Simulation summary

PET-OMat-S (machine-learned potential) run on Be1 Mg1 S4 Zn2 (P-42m, tetragonal), -1% (100) biaxial strain finished: mean atomic volume = 19.1 Å3/atom
MACE-MPA-0 (machine-learned potential) run on Ca2NbO4 (I4/mmm) finished: mean atomic volume = 14.0 Å3/atom
optB88-vdW run on Cu1 In1 Y1 (I4mm, tetragonal) finished: mean atomic volume = 21.4 Å3/atom
r²SCAN run on Al4 As1 Ga2 Sb5 (P3m1, trigonal) finished: mean atomic volume = 28.1 Å3/atom
HISS run on ordered In₀.₅Ga₀.₅As (Cm, monoclinic) finished: mean atomic volume = 25.0 Å3/atom
AM05 run on L12 Pd3Sn (Pm-3m), +1.2% biaxial strain in the (001) plane finished: mean atomic volume = 15.7 Å3/atom; vs observed: unstrained Pd3Sn (Pm-3m): volume 15.61 Å³/atom (diffraction)
r²SCAN+rVV10 run on NbCo3Al2 (P4/mmm) finished: mean atomic volume = 12.0 Å3/atom
MACE-MPA-0 (machine-learned potential) run on LaCeTiAlO6 (R3) finished: mean atomic volume = 11.6 Å3/atom
AM05 run on ordered Cs₀.₅Rb₀.₅VN₂ (F-43m, cubic), uniaxial [110] strain of +1% finished: mean atomic volume = 17.9 Å3/atom
GGA-PBEsol run on B2 Co3 Sc1 (P6/mmm, hexagonal), uniaxial [11-20] strain of +3% finished: mean atomic volume = 10.1 Å3/atom; vs observed: unstrained B2 Co3 Sc1 (P6/mmm): volume 10.23 Å³/atom (diffraction)
GGA-PBEsol run on MgGeN2 (R3m), -0.5% uniaxial strain along [0001] finished: mean atomic volume = 11.9 Å3/atom
r²SCAN run on ordered Zr₀.₂₅Hf₀.₇₅N (I4/mmm, tetragonal) finished: mean atomic volume = 11.7 Å3/atom